Calculated properties

Task: estimate the SevenNet-0 (machine-learned potential) result for Sn3GeO8 (Cmmm) (remark: without LO-TO splitting).
Answer: top zone-centre optical mode 728 cm^-1

Q: What does DFT (PBEsol) give for InGaS2 (P4/mmm) (remark: without LO-TO splitting)?
A: The top zone-centre optical mode is 255 cm^-1.

Task: estimate the DFT (PBEsol) result for CaCl2-type CaBr2 (remark: without LO-TO splitting).
Answer: top zone-centre optical mode 212 cm^-1

Measurements on unstrained BP (zinc blende, F-43m) find a highest zone-centre phonon of 794 cm⁻¹ (300 K, Raman scattering).
Task: estimate the DFT (PBE) result for cubic BP (+2.4% isotropic strain within the (001) plane) (remark: without LO-TO splitting).
Answer: top zone-centre optical mode 773 cm^-1